First-principles data

We ran PBEsol on Cu1 In1 Se2 in P-4m2, no. 115 (pressurized to 2 GPa) and found that its unit-cell edge length a is 4.064 angstrom, its c lattice constant is 5.678 angstrom, its density ρ is 5.956 g/cc and its mean nearest-neighbor separation is 2.429 angstrom. In the lab, Cu1 In1 Se2 (chalcopyrite, I-42d) at ambient pressure shows a density of 5.77 g/cm³. When Ge1 Si2 Sn2 in R3m, no. 160 is calculated with PBEsol, the V/N is 26 A^3/atom. When a 2D sheet of S2 Sn1 Zn1 is calculated with PBE, the ΔEf is -0.5 eV/atom. We ran PET-OMAD-S (machine-learned potential) on a 2D sheet of Bi2 Sb2 Se1 Te5 and found that its ΔEf is -0.2 eV/atom. We ran PBEsol on CoRhAl in P3m1 and found that its density of states N(E) averaged over approximately EF ± 0.2 eV is 0.881 states/eV per atom, its mean Fermi speed is 2.944 10⁵ m/s, its spin polarisation of the electronic states near the Fermi level is -35.57 % and its max. atomic spin moment ms is 0.990 μ_B. When CuPt-ordered GaAlAs2 in R3m is calculated with PBE+D3(BJ) (remark: without LO-TO splitting), the ω_max(Γ) is 365 1/cm. We ran revTPSS on Bi2 Rb1 in Fd-3m, no. 227 (ε_biax = +2% in the (001) plane) (remark: doubtful: the k-mesh, or the interpolation on it, may be too coarse) and found that its density of states N(E) averaged over approximately EF ± 0.2 eV is 0.647 states/eV per atom. We ran PBE on Al2 C3 Ti5 in R-3m, no. 166 (ε_biax = -2% in the (0001) plane) and found that its V/N is 13 A^3/atom. We ran PBEsol on BaCO3 in R3m and found that its calculated bandgap energy is 4.5 eV. We ran PBEsol on S1 Se1 Zn2 in P3m1, no. 156 (pressurized to 0.5 GPa) and found that its static k value is 9. When AgO in P42/mmc is calculated with r²SCAN, the V/N is 15 A^3/atom. Measurements on AgO (C2/c) find a volume of 13.33 Å³/atom (diffraction). When YVO3 in Pnma (started as P21/c) is calculated with PBE (remark: doubtful: it includes the strain energy of another functional's geometry), the ΔE relative to Pnma is 0.02 meV/atom.